At the PBE level, Al2Ga2InP5 in Cm shows a density of 3.524 g/cm³, a mean distance to the nearest neighbour of 2.396 Å, a lattice constant a of 13.09 Å, a lattice constant b of 3.949 Å, a lattice constant c of 9.688 Å and a β of the conventional cell of 119.4 °. At the PBEsol level, Pb substituting for Lu in LuScB2S6 in R-3 (1 in 4) (remark: doubtful) shows a net spin moment of the cell of 0.496 μB and a largest spin moment on one atom of 0.056 μB. At the PBE+D3(BJ) level, Sb8Se5STe6 in P1 shows a lattice constant a of 8.251 Å, a lattice constant b of 8.263 Å, a lattice constant c of 10.06 Å, a density of 6.230 g/cm³, a mean distance to the nearest neighbour of 2.850 Å and a mean spacing of the layers of 9.772 Å. At the PBE level, the (110) surface of CoNiB in Fmmm (5.4 Å film) shows a mean distance to the nearest neighbour of 2.032 Å, a distance between the film's outermost nuclei of 4.691 Å and a shortest distance between two atoms of 1.986 Å. At the LDA level, C12GePb2Si9 in P3m1 (remark: doubtful: it includes the strain energy of another functional's geometry) shows an energy of formation of 0.17 eV per atom. According to PBEsol, Ge4MnTa in C2/m has a volume of 14.8 Å³ per atom. At the PBE+D3(BJ) level, an isolated sheet of Bi3SbTe6 in Pm (1 ML) shows an electron affinity of 4.29 eV. According to PBE, the (11-20) surface of CoPd in R-3m (9.4 Å film) has a surface energy of 1.68 J/m². According to PBEsol, AuAg5 in P-3m1 has a lattice constant a of 2.874 Å and a lattice constant c of 14.01 Å. At the PBEsol level, the (11-20) surface of B2NP in R3m (7.2 Å film) shows an ionization potential of 5.02 eV. According to LDA, a sheet of alpha-SnO in P4/nmm (1 layer) (remark: doubtful: it includes the strain energy of another functional's geometry) has an energy of formation of -1.46 eV per atom. As measured, bulk O2Si (P42/mnm) has an optical gap of 8.75 eV (single crystal, 290 K, optical absorption threshold). At the HSE06@PBE level, the (001) surface plane of alpha-cristobalite O2Si (t_film = 10.6 Å) shows a calculated smallest direct gap of 5.565 eV. At the PBE level, BiO3Ru in R3c (remark: doubtful) shows a density of states within about 0.4 eV of the Fermi level of 0.569 states/eV per atom. According to PBE, the O_N defect in MoNTa in P4/nmm (1 of 8 replaced) has a density of states within about 0.4 eV of the Fermi level of 0.287 states/eV per atom. At the r²SCAN level, the As_Te defect (next to 6 Ge) in AuGe2SbTe5 in P3m1 (1 of 20 replaced) shows a density of states within about 0.4 eV of the Fermi level of 0.485 states/eV per atom. At the HSEsol level, Al3As2P3SbTl3 in P31m shows a calculated widest gap near the Fermi level of 0.696 eV and a calculated gap between filled and empty levels of 0.696 eV. At the PBE+D3(BJ) level, the As_S defect in Hf2SSeTe2 in P3m1 (1 of 4 replaced) shows a density of states within about 0.4 eV of the Fermi level of 0.223 states/eV per atom. According to PBE+D3(BJ), an isolated sheet of In2SSe in P-3m1 (thickness of 3 layers) has a cleavage energy of 0.31 J/m². According to PBE+D3(BJ), Mo4STe7 in Pm has an energy of formation of -0.30 eV per atom. At the PET-OMat-S (machine-learned potential) level, Nb4CN3 in Pm-3m shows a shear modulus (Hill average) of 112.9 GPa, a Young's modulus (Hill average) of 297.9 GPa and a highest zone-centre vibration of the computed cell of 505.6 cm⁻¹. According to PBEsol, Ac4BrCl3O4 in I4mm (remark: doubtful) has a hole mass (harmonic mean over directions) of 1.486 m_e. When undoped Cd5SeTe4 (alloy, F-43m) is measured, the band gap is 1.43 eV (photoluminescence). At the optB88-vdW level, the S_Te defect (site 3 of 4) in Cd5SeTe4 in Cm (1 of 12 replaced) shows a calculated widest gap near the Fermi level of 0.368 eV and a calculated gap between filled and empty levels of 0.368 eV. At the HSE06 level, the (100) surface plane of AgKTe in P4/nmm (t_film = 14.2 Å) shows a calculated smallest direct gap of 1.628 eV. According to HSE06@PBE, the (010) surface plane of AlGaInP3 in Cm (t_film = 3.9 Å) has a calculated band gap of 2.78 eV.